Simulation summary

ordered Zr0.5Ti0.5O2 in I-4m2 was studied in HSE06, where its calculated electronic band gap equals 3.75 eV. In the lab, Zr0.5Ti0.5O2 (alloy, Pbcn) shows a band gap of 3.65 eV (diffuse reflectance at room temperature).

In2Ba3O6 in I4/mmm was studied in HSEsol, where its calculated electronic band gap equals 2.07 eV. Measurements on it find a band gap of 2.8 eV (tetragonal, powder).

Within LDA, BiAgO2 in P63/mmc is found to have a calculated electronic band gap of 0.66 eV.

InYB2N4 in Cm was studied in HSE06@PBE, where its calculated electronic band gap equals 1.86 eV.

Hg3Pb3STe5 in Pmmm was studied in HSE06, where its calculated electronic band gap equals 0.00 eV.

GeSiO4 in Cmmm (+1% uniaxial strain along [100]) was studied in PBEsol, where its calculated electronic band gap equals 2.99 eV.

AlGa2P3 in P3m1 was studied in HSE06@PBE, where its calculated electronic band gap equals 2.16 eV.

Ga2B2N3P in Pmm2 was studied in HSE06@PBE, where its calculated electronic band gap equals 2.29 eV.

Within SCAN, B2 MgAu in Pm-3m (+3.6% uniaxial strain along [001]) is found to have a calculated electronic band gap of 0.00 eV.

Within HSE06, a sheet of GeBi2S2Te2 (+0.8% uniaxial strain in its plane, at right angles to a shortest lattice vector) is found to have a calculated electronic band gap of 1.23 eV.

AlIn2ScO6 in R3 was studied in r2SCAN, where its calculated electronic band gap equals 3.54 eV.

Within r2SCAN+D3(BJ), WZrS2Se2 in Pm is found to have a calculated electronic band gap of 0.00 eV.

Within HSE06@PBE, ordered W0.25Mo0.75Te2 in Pmm2 (+1% uniaxial strain along [100]) is found to have a calculated electronic band gap of 1.09 eV.

Cd2SnSe3 in I4/mmm (+2.4% biaxial strain in the (100) plane) was studied in LDA, where its calculated electronic band gap equals 0.00 eV.

Within PBE0@PBE, ordered Ba0.5Ca0.5HfO3 in P4/mmm (on the lattice of SrCaHf2O6) is found to have a calculated electronic band gap of 6.21 eV.

ordered Si0.5Ge0.25Sn0.25 in P3m1 (-4.5% biaxial strain in the (0001) plane, other dimensions held) was studied in LDA, where its calculated electronic band gap equals 0.00 eV.